Calculated properties

Formula & Symmetry & Case & Theory & Remark & Result & experiment \\
\hline
Fe4AlSi3 & P4/mmm & (112) surface, no spin & r²SCAN & - & surface energy γ 2.4 J/m² & - \\
SrTiN$_2$ & P4/nmm & temperature: 300 & Boltzmann equation in the hybrid HSE06 & - & HSE06 lattice thermal conductivity κ$_{lat}$ at room temperature, averaged over x, y and z 10.6 W m-1 K-1; HSE06-BTE phonon thermal conductivity at room temperature, minimised over all directions 9.16 W m-1 K-1; anisotropy factor κ$_{lat}$(max)/κ$_{lat}$(min) at room temperature from the BTE with the HSE06 hybrid functional 1.24; HSE06-BTE average phonon linewidth normalized by frequency at room temperature 1.47 %; wave-like tunneling fraction of κ$_L$ at room temperature from the Boltzmann transport equation with HSE06 1.80 % & - \\
ZnAlSbTe & P3m1 & (01$\bar{1}$8) surface & r²SCAN & may be polar & surface energy γ 0.5 J/m² & - \\
Li$_2$CaSiO$_4$ (lithium calcium silicate) & I$\bar{4}$2m & temperature: 300 & Boltzmann equation in the hybrid HSE06 & - & average lattice thermal conductivity at room temperature from the Boltzmann transport equation (HSE06) 6.52 W m-1 K-1; HSE06-BTE phonon thermal conductivity at room temperature, minimised over all directions 4.76 W m-1 K-1; anisotropy factor κ$_{lat}$(max)/κ$_{lat}$(min) at room temperature from the BTE with the HSE06 hybrid functional 1.55; HSE06-BTE average phonon linewidth normalized by frequency at room temperature 2.10 %; wave-like tunneling fraction of κ$_L$ at room temperature from the Boltzmann transport equation with HSE06 5.78 % & - \\
TiMo$_2$AlC$_2$ & P6$_3$/mmc & - & r²SCAN & - & V/N 12 Å3/atom & - \\
MgScAlO$_4$ & R3m & - & r²SCAN & - & largest principal value of the r2SCAN BTE lattice thermal conductivity tensor at room temperature 26.08 W m-1 K-1 & - \\
Sc$_3$SeS$_2$ & P6$_3$/mmc & (10$\bar{1}$0) surface & GGA-PBEsol & - & surface energy γ 0.8 J/m² & - \\
Ag$_2$MgMnO$_4$ & P2/c & - & r²SCAN & - & maximum local moment m$_{max}$ 2.54 Bohr magnetons; magnetic polarization J 0.00 T; lowest energy among non-FM spin configurations, referenced to FM -4 meV per magnetic atom & - \\
AlHf$_4$N$_3$ & P6$_3$/mmc & - & r2SCAN, from the optical spectrum & - & free-carrier plasma frequency ω$_p$ 2.98 eV & - \\
zinc-blende indium phosphide & - & - & HSE06 & - & HSE06 lattice thermal conductivity in the a direction at room temperature from the phonon BTE 81.54 W m-1 K-1; lattice thermal conductivity along the b axis at room temperature from the Boltzmann transport equation with HSE06 81.54 W m-1 K-1; c-axis lattice thermal conductivity at room temperature from the Boltzmann transport equation with HSE06 81.54 W m-1 K-1; HSE06 BTE mean free path Λ$_{50}$ at 50% thermal conductivity accumulation at room temperature 798.3 nm; average isotopically pure lattice thermal conductivity at room temperature (BTE, HSE06) 82.32 W m-1 K-1; HSE06-BTE ratio of four-phonon to total scattering for heat-conducting modes at room temperature 30.9 % & thermal conductivity 70 W/(m K) (cubic), thermal conductivity 68 W/(m K) (300 K, handbook value) \\
Ag$_3$Ga & P$\bar{6}$m2 & - & r²SCAN & - & enthalpy of formation 0.0 eV/atom & - \\
Sc$_3$Zn$_2$Al & Cmmm & - & GGA-PBEsol & - & V/N 18 Å3/atom & - \\
In$_3$SbTe$_2$ (IST) & I4/mmm & - & r2SCAN+rVV10 & - & crystal density 6.93 g cm⁻³; energy relative to competing phases 51 meV/atom; atomisation energy per atom 2.93 eV/atom; D(E$_F$) 0.29 per eV per atom & - \\
LiBiSiO$_4$ & Pnma & - & r2SCAN with independent particles and HSE06's gap, where absorption reaches 1 per μm & by direct transitions alone, 0.44 eV above the indirect gap & E(α = 1 μm⁻¹) 5.13 eV & - \\
ordered ZnTe$_{0.5}$Se$_{0.5}$ & P$\bar{4}$m2 & - & AMSET without the carriers' screening of phonons (r2SCAN's bands fitted to HSE06's, with spin-orbit coupling) & - & electron mobility at 900 K (AMSET) 99 cm²/Vs; maximum n-type power factor at 900 K (AMSET) 5.8 μW/(cm K²); AMSET thermopower at n = 10¹⁹ cm⁻³ and T = 900 K -206 μV K⁻¹; zT_max (n-type, 900 K, assumed κ$_{lat}$) 0.40; electron mobility μ$_e$ at 900 K along the second-highest-mobility axis (AMSET) 97 cm²/Vs; inverse electron lifetime due to polar phonons in the impurity-free crystal at 900 K 97.9 per ps & - \\
NaHf$_3$N$_4$ & P6$_3$/mmc & - & GGA-PBEsol & - & crystal density 10.46 g cm⁻³; energy relative to competing phases 25 meV/atom; D(E$_F$) 0.16 per eV per atom & - \\
Nb$_6$Mo$_5$Pt & Immm & - & r2SCAN, with independent particles & - & extinction coefficient κ of the film at a wavelength of 193 nm 2.99; index of refraction of the film at 193 nm 1.06; film thickness required to reach an optical density of 3 at 193 nm 37 nm & - \\
CaBe2Ge2-type SrPd$_2$Sb$_2$ & - & - & r²SCAN & - & bandwidth of hyperbolic dispersion 0.00 eV; metric chroma (C*) 36; CIELAB L* 76; a* (CIE 1976 L*a*b*) 3; CIE b* 36; minimum plasma energy over polarizations 2.57 eV & - \\
Sr$_2$PdIn$_3$ & Cm & temperature: 800 & PET-MAD, by classical dynamics & - & average coefficient of linear thermal expansion between 300 K and 800 K from MD simulations using a universal machine-learning potential 22.7 ppm/°C & - \\
CaMg$_4$Zn & Pmma & (001) surface & r²SCAN & - & surface energy γ 0.7 J/m² & - \\
ordered Zr$_{0.75}$Ti$_{0.25}$O$_2$ & Fmm2 & - & r2SCAN+rVV10 & - & V/N 11 Å3/atom & - \\
Co$_3$Ga$_7$ & Im$\bar{3}$m & (100) surface & r²SCAN & - & surface energy γ 1.1 J/m² & - \\
Cu$_2$MgSiSe$_2$S$_2$ & C2 & - & HSE06 & - & calculated smallest valence-to-conduction band separation at the same k-point 2.50 eV & - \\
W2SeS3 & P3m1 & - & vdW-DF-cx & - & V/N 18 Å3/atom & - \\